Computed values

Task: estimate the r2SCAN+SOC result for Ti8In2C3N3 (P-3m1).
Answer: density of states within about 0.4 eV of the Fermi level 0.331 states/eV per atom

Q: What does revM06 give for stannite Cu2CdSnS4 (I-42m) (remark: doubtful)?
A: The computed widest gap near the Fermi level is 2.675 eV.
Experiment gives it a band gap of 1.38 eV.

Q: What does DFT (r2SCAN) give for tetragonal Y₂NbFeSi₂ (P-4m2)?
A: The lattice constant a is 3.964 Å and the lattice constant c is 7.516 Å.

Q: What does PET-OMat-S+D3(BJ) (machine-learned potential) give for Ti2Pt2GaSb (I-42d)?
A: The bulk modulus is 148 GPa.

Task: estimate the HISS result for a sheet of Al2S2Se (C2/m) (1 layer).
Answer: mean electron effective mass 0.67 m_e

Q: What does DFT (r2SCAN) give for a neutral Au interstitial in Sr2Au3Ga6 (P31m) (33-atom cell)?
A: The density of states within about 0.4 eV of the Fermi level is 0.380 states/eV per atom.

Task: estimate the DFT (r2SCAN) result for the (11-20) facet of hexagonal SrPtZn (P6₃/mmc) (slab thickness = 4.3 Å).
Answer: surface energy 0.86 J/m2

Task: estimate the DFT (PBEsol) result for the (100) surface of NpCu2Ge2 (I4/mmm) (8.0 Å film).
Answer: largest spin moment on one atom 3.896 μB

Task: estimate the r2SCAN+D3(BJ)-ATM result for N(C) in cubic Y₃AlC (Pm-3m) (1 of 8 replaced).
Answer: substitution energy -2.85 eV

Q: What does DFT (r2SCAN) give for the (11-20) surface of Cd5S2Se3 (R3m) (8.5 Å film)?
A: The ionization energy is 6.09 eV.

Task: estimate the DFT (PBEsol) result for cubic Sr₂TaNbO₆ (Fm-3m).
Answer: formation energy -2.95 eV/atom

Task: estimate the DFT (r2SCAN) result for titanium-site vanadium (site 2 of 3) in tetragonal Ti₄Mo₃Al₉ (P4/mmm) (1 of 8 replaced).
Answer: substitution energy 0.43 eV

Q: What does r2SCAN+D3(BJ) give for the (010) facet of monoclinic InAl₃As₃Sb (Cm) (slab thickness = 6.3 Å)?
A: The ionization energy is 5.43 eV.

Task: estimate the PET-OMat-S (machine-learned potential) result for orthorhombic LaY₂Mn₄Sn₄ (Immm).
Answer: bulk modulus 60 GPa

Q: What does DFT (r2SCAN) give for trigonal Fr₂KI₃ (P-3m1)?
A: The formation energy is -1.82 eV/atom.

Q: What does DFT (LDA) give for trigonal NaLiBe₂As₂ (P-3m1)?
A: The computed band gap is 1.28 eV.